Formula  Symmetry  Case  Functional  Remark  Result  measured
BaGaGe  P6_3/mmc, hexagonal  lanthanum incorporated on the barium sublattice (site 2 of 2), 1 out of 12  r²SCAN  -  cell length a 4.327 Å; unit-cell edge length c 20.36 Å; doped-site bond distance d_avg, averaged over the 12 nearest neighbours 3.464 Å; ΔV/V (per-atom volumes) -1.437 %  -
SrAuBi  P-6m2, hexagonal  -  PET-OMat-S (machine-learned potential)  -  volume per atom 31.3 Å³ per atom  SrAuBi (P63/mmc): volume = 28.80 Å³/atom (diffraction)
HfNi2Si2  I4/mmm, tetragonal  zinc incorporated on the silicon sublattice, 1 out of 10  HISS  -  N(E) within ~0.4 eV of EF 0.375 states/eV per atom  -
MoPt2Se2S3Te  P1, triclinic  -  MS-B86bl  doubtful: it includes the strain energy of another functional's geometry  formation energy referenced to the Cm phases of MoPt2Se5Te and MoPt2S5Te 0.186 meV per atom  -
CaBi2O6  P-31m, trigonal  (11-20)-oriented surface, 8.3 Å thick layer  MACE-MPA-0 (machine-learned potential)  -  surface formation energy 0.82 J/m^2  -
SrHOI  C2/m, monoclinic  neutral strontium vacancy, supercell size: 32 atoms  GGA-PBEsol  -  mean outward relaxation of the nearest neighbours around the defect 0.576 Å; maximum host-atom displacement 0.700 Å  -
TiFe2Al  P4/mmm  neutral Ti vacancy, 32-atom cell  r²SCAN+rVV10  doubtful  N(E) within ~0.4 eV of EF 0.617 states/eV per atom; DOS spin polarization near EF -9.90 %; M_tot per cell 19.9 μB; largest on-site spin moment 2.514 μB  -
CsCl-type YbIr  -  (110)-oriented surface, 9.3 Å thick layer  GGA-PBEsol  -  work function 3.50 eV  -
VHfTaC3  I4mm, tetragonal  -  GGA-PBEsol  -  N(E) within ~0.2 eV of EF 0.467 states/eV per atom; G_VRH 206.4 GPa; Young's modulus E in the Hill approximation 501.5 GPa; stiffness matrix element C11 559.6 GPa; stiffness matrix element C12 202.3 GPa; stiffness matrix element C13 118.7 GPa  -
NiAl4  I4/mmm, tetragonal  (110)-oriented surface, 7.8 Å thick layer  DFT-LDA  -  work function 4.57 eV  -
MAX-phase Ti2GaC  -  vanadium incorporated on the gallium sublattice, with 25% vanadium  r²SCAN  -  cell length a 3.042 Å; unit-cell edge length c 13.48 Å; doped-site bond distance d_avg, averaged over the 12 nearest neighbours 2.933 Å; ΔV/V (per-atom volumes) -0.793 %  -
CaYIr  -  (110) film, ca. 7 Å thick, outermost calcium exchanged for lanthanum  GGA-PBEsol  -  N(E) within ~0.2 eV of EF 1.161 states/eV per atom  -
WCr2BiO8  Cmmm, orthorhombic  -  GGA-PBEsol  -  N(E) within ~0.4 eV of EF 0.277 states/eV per atom; DOS spin polarization near EF 89.64 %; largest on-site spin moment 2.153 μB  -
Re4Al11  P-1, triclinic  neutral rhenium-on-aluminum antisite defect (site 5 of 6), 30-site supercell, μ_Re at the Re-rich limit  TM  doubtful: it includes the strain energy of another functional's geometry  formation energy E_f 1.43 eV  -
MgLu2Ge2  P4/mbm  (100) surface, 10.6 Å film  HSE  -  work function 3.09 eV  -
Hf4GeC2P  P-6m2, hexagonal  silicon incorporated on the carbon sublattice, 1 out of 8  r²SCAN  -  N(E) within ~0.4 eV of EF 0.311 states/eV per atom  -
zinc orthosilicate  I-42m, tetragonal  (100)-oriented surface, 4.7 Å thick layer  MACE-MPA-0 (machine-learned potential)  -  surface formation energy 0.78 J/m^2  -
Sr2NiCuP2  P-6m2, hexagonal  (11-20)-oriented surface, 7.9 Å thick layer  r²SCAN  -  work function 3.25 eV  -
Rb2GeBr2I2  I4/mmm  -  GGA-PBEsol  -  me* 0.17 m0  -
Mg4Zn4S7Se  Pm, monoclinic  neutral zinc vacancy (site 3 of 4), 32-atom supercell, referenced to the pure elements  DFT-LDA  doubtful: it includes the strain energy of another functional's geometry  formation energy E_f 4.45 eV  -
VAu8  I4/mmm, tetragonal  (110)-oriented surface, 12.3 Å thick layer  PBEsol+DMFT  not the ground state  largest long-lived d-shell local moment in the paramagnetic state 3.139 μB; largest instantaneous d-shell moment m_inst 3.337 μB  -
LiNb3O8  P1  neutral Nb vacancy (site 3 of 3), 36-atom cell, from the pure elements  MACE-MPA-0 (machine-learned potential)  -  formation energy E_f 11.40 eV  -
IrNi  Pmmn, orthorhombic  -  TM  -  N(E) within ~0.4 eV of EF 1.438 states/eV per atom  -
LaRuCoB2  I-4m2, tetragonal  neutral lanthanum vacancy, 25-atom supercell, referenced to the pure elements  GGA-PBEsol  -  formation energy E_f 4.24 eV  -
NaCoNi2O6  C2/m, monoclinic  (100)-oriented surface, 9.3 Å thick layer  LDA+U  doubtful: it includes the strain energy of another functional's geometry  surface formation energy 1.89 J/m^2  -
CuHg2InSe4  Cm, monoclinic  -  GGA-PBEsol  without LO-TO splitting  top zone-centre optical mode 200 cm⁻¹  -
dinickel silicide  P-62m, hexagonal  -  r²SCAN+rVV10  doubtful: it includes the strain energy of another functional's geometry  ΔEf -0.54 eV/atom  Ni2Si (Pnma): formation enthalpy = -141 kJ/mol (thermochemical value of Oelsen and Samson-Himmelstjerna)
NaCu3ZrSe2S2  Cmm2  -  HSE  -  calculated VBM–CBM gap 2.53 eV  -
Y3Rh2NiIn3  P-62m, hexagonal  (10-10)-oriented surface, 12.8 Å thick layer  HSE  -  N(E) within ~0.2 eV of EF 0.530 states/eV per atom  -
hexagonal dilithium peroxide  -  beryllium incorporated on the lithium sublattice (site 2 of 2), 1 out of 16  GGA-PBEsol  -  M_tot per cell 1 μB; largest on-site spin moment 0.353 μB  -
UReB3  P6_3/mmc, hexagonal  zirconium incorporated on the uranium sublattice, 1 out of 6  HSE  -  N(E) within ~0.4 eV of EF 0.255 states/eV per atom  -
Rh5Sn  Cmmm, orthorhombic  neutral tin vacancy, 36-site supercell, μ_Rh at the Rh-rich limit  DFT-LDA  doubtful: it includes the strain energy of another functional's geometry  formation energy E_f 3.25 eV  -